Simulation summary

With r2SCAN meta-GGA, we obtain for Cu₂LaSi (R3̄m, No. 166) a volume per atom of 18.5 Å^3/atom.

With GAM, we obtain for SnSiGe2 (R3m) an electronic density of states near the Fermi level (within about 0.2 eV) of 0.047 states/eV per atom.

Calculations on ordered Rb₀.₅Na₀.₅Br (R3̄m, No. 166) with evGW0@r2SCAN yield a theoretical band gap Eg of 7.22 eV.

Calculations on TaInO2 (R-3m) with HSE06 hybrid DFT yield a theoretical band gap Eg of 0.00 eV.

Calculations on zirconium(IV) carbide (P6/mmm, No. 191) with HSE06 hybrid DFT (remark: doubtful: it includes the strain energy of another functional's geometry) yield an enthalpy of formation of -0.16 eV/atom. Experimentally, ZrC (B1, Fm-3m) has a formation enthalpy of -196.6 kJ/mol (298 K).

Calculations on BeRb₄P₂ (R3̄m, No. 166) with M05 yield a theoretical band gap Eg of 2.56 eV.

With SevenNet-0+D3(BJ) (machine-learned potential), we obtain for Ga₂In₂TeSe₂S (Cm, No. 8) a bulk modulus B0 of 25 GPa.

Calculations on GaScYN₃ (P3m1, No. 156) (uniaxial [11̄00] strain of +1%) with HSE06 hybrid DFT yield a theoretical Eg (direct) of 2.889 eV.

With r2SCAN+D3(BJ), we obtain for gold(III) oxide chloride (P1̄, No. 2) a lowest zone-center optical phonon frequency (negative if imaginary) of 99.48 1/cm.

Calculations on NaAlS2 (P-4m2) with WC yield a theoretical band gap Eg of 2.32 eV.

With DFT (PBEsol), we obtain for MoTa₄Ti (C2/m, No. 12) (uniaxial [100] strain of -0.75%) an electronic density of states near the Fermi level (within about 0.2 eV) of 1.310 states/eV per atom, an E(ε) − E(0) of 0.500 meV per atom and a uniaxial stress (+ tensile, − compressive) of -1.288 GPa.

With DD-r2SCANH, we obtain for ZnCa₃O₄ (Pm, No. 6) a theoretical Eg (direct) of 4.803 eV.

With HSE06 hybrid DFT, we obtain for NaLuO2 (I41/amd) (on the lattice of NaYO2) a theoretical band gap Eg of 5.36 eV.

Calculations on AlInZnSe₂S₂ (C2, No. 5) with DFT-LDA (remark: doubtful: it includes the strain energy of another functional's geometry) yield an enthalpy of mixing ΔH_mix from the I4̄ end members ZnInAlS₄ and ZnInAlSe₄ of 3.574 meV per atom.

With DFT (PBEsol), we obtain for Pt₃Rh (Pmmm, No. 47) a volume per atom of 14.7 Å^3/atom.

Calculations on ordered Sc₀.₅In₀.₅N (Pmmn, No. 59) (uniaxial [001] strain of -1%) with OFR2 yield an E(ε) − E(0) of 1.190 meV per atom and a uniaxial stress (+ tensile, − compressive) of -3.073 GPa.

Calculations on GaInMg₄Sb₂N₈ (Pm, No. 6) with DFT (PBEsol) yield a volume per atom of 13.4 Å^3/atom.

Calculations on NiCu₃Mo₂Ti₆ (I4mm, No. 107) with EAM (force field) yield a volume per atom of 15.3 Å^3/atom.

With BEEF-vdW, we obtain for Al₃Ga₂InSb₆ (P3m1, No. 156) (pressure: 3 GPa) (remark: doubtful: the gap is so narrow that the bands may be crossed or inverted) a theoretical Eg (direct) of 0.081 eV.

Calculations on SrCaCuGa (R3m) with MS-B86bl (remark: doubtful: it includes the strain energy of another functional's geometry) yield an enthalpy of formation of -0.25 eV/atom.

With DFT (PBEsol), we obtain for YInSc₂N₄ (Cm, No. 8) a lowest zone-center optical phonon frequency (negative if imaginary) of 121.7 1/cm.

With r2SCAN meta-GGA, we obtain for Au₂Ti (I4/mmm, No. 139) (+2.4% biaxial (100) strain at constant perpendicular cell length) an average nearest-neighbor distance of 2.848 angstrom, a shortest Au–X distance (X in the first shell) of 2.848 angstrom and a longest Au–X distance (X = first-shell neighbor) of 2.957 angstrom.

With LDA+SOC, we obtain for lanthanum oxide bromide (P4/nmm, No. 129) (pressure: 1 GPa) a volume per atom of 19.7 Å^3/atom. Experiment gives LaOBr (P4/nmm) at ambient pressure a volume of 21.07 Å³/atom (diffraction).

Calculations on HgZn2Sn2Te5 (Imm2) with r2SCAN meta-GGA yield a lowest zone-center optical phonon frequency (negative if imaginary) of -89.65 1/cm.

Calculations on beta-CuRbC₂ with MACE-MPA-0 (machine-learned potential) yield an enthalpy of formation of 0.21 eV/atom.

Calculations on Li4HCl2Br (P2/m) with r2SCAN meta-GGA yield an average Li-site bond length (6 nearest neighbors) of 2.562 angstrom.

With r2SCAN meta-GGA, we obtain for AlIn₅P₄Sb₂ (P3m1, No. 156) (uniaxial [11̄00] strain of -0.75%) an E(ε) − E(0) of 0.209 meV per atom and a uniaxial stress (+ tensile, − compressive) of -0.462 GPa.

Calculations on Rb₂TeCl₄I₂ (I4/m, No. 87) (constrained to the Cs₂TeCl₄I₂ lattice) with vdW-DF3-opt2 yield a theoretical band gap Eg of 1.99 eV.

With r2SCAN meta-GGA, we obtain for AuAg₃Ba₄As₂P₂ (Imm2, No. 44) an enthalpy of formation of -0.95 eV/atom.

Calculations on Al₂CoY (Cmcm, No. 63) (constrained to the YCoIn₂ lattice) with DFT (PBEsol) yield a lowest zone-center optical phonon frequency (negative if imaginary) of 91.01 1/cm.

With N12, we obtain for RhBaAs₂ (R3̄m, No. 166) an electronic density of states near the Fermi level (within about 0.2 eV) of 0.387 states/eV per atom and an average electron speed at the Fermi level of 5.967 10⁵ m/s.

Calculations on HgBaAsH (P4/nmm, No. 129) with HSE06 hybrid DFT (remark: doubtful: it relaxed to a cell whose proportions differ from the given one's by over 8%) yield a theoretical band gap Eg of 0.00 eV.